Formula & Symmetry & System & experimental value & Functional & Remark & Result \\
\hline
orthorhombic LaGaSi & Pmmm & - & - & hybrid DFT (HSE06) & - & cell volume per atom 22 A^3/atom \\
cubic Ba₃InO & Pm-3m & - & - & MACE-MPA-0 (machine-learned potential) & - & cell volume per atom 34 A^3/atom \\
tetragonal HfNbO₄ & I-4m2 & - & - & MACE-MPA-0 (machine-learned potential) & - & cell volume per atom 14 A^3/atom \\
hafnon (hafnium silicate) & - & +3% biaxial strain in the (001) plane & unstrained HfSiO4 (amorphous): band gap 6.0 eV & DSH & - & theoretical band gap 8.5 eV \\
monoclinic ordered Si₀.₅Ge₂.₅P₄ & Cc & - & - & DFT-PBEsol & - & cell volume per atom 21 A^3/atom \\
Cs2Zn2AsP & C2/m & - & - & optB88-vdW & - & effective mass of electrons 0.07 m_e \\
BeMgCd2Te4 & P-42m & +1.6% biaxial strain in the (001) plane & - & DFT (LDA) & - & theoretical Eg (direct) 1.279 eV \\
Ca2MnTeO6 & Fm-3m & - & - & SCAN & not the ground state & net magnetization 0.2 μB/atom \\
rhombohedral BaIr₂Cd & R-3m & - & - & hybrid DFT (HSE06) & - & incompressibility 86 GPa \\
trigonal Ba₃SrNb₂O₉ & P-3m1 & - & - & DFT-PBEsol & - & enthalpy of formation -3.0 eV per atom \\
rhombohedral Sc₂PbHfO₆ & R3 & - & - & DD-r2SCANH+SOC & - & theoretical Eg (direct) 4.655 eV \\
Zr6ScGa2N3 & C2/m & - & - & DFT (r2SCAN) & - & cell length a 5.614 Å; cell parameter along the b axis 9.684 Å; lattice parameter c 7.592 Å; theoretical density 6.402 g cm⁻³; mean nearest-neighbour (NN) spacing 2.429 Å; conventional unit cell angle β 103.5 ° \\
monoclinic Si (silicon) & C2/m & +3% biaxial strain in the (001) plane & unstrained Si (Fd-3m): volume 20.02 Å³/atom (diffraction) & PET-OMAD-S (machine-learned potential) & - & cell volume per atom 22 A^3/atom \\
tetragonal AgCuHgSiTe₄ & I-4 & - & - & DFT (r2SCAN) & - & cell volume per atom 30 A^3/atom \\
trigonal Li₅Zn₄ & P-3m1 & - & - & DFT (r2SCAN) & - & theoretical density 3.751 g cm⁻³; mean nearest-neighbour (NN) spacing 2.624 Å; cell length a 4.321 Å; lattice parameter c 8.109 Å; ⟨d⟩ from the Zn site to its 14 NNs 2.833 Å \\
trigonal BSF & P3m1 & - & - & DFT (LDA) & doubtful: it includes the strain energy of another functional's geometry & enthalpy of formation -1.7 eV per atom \\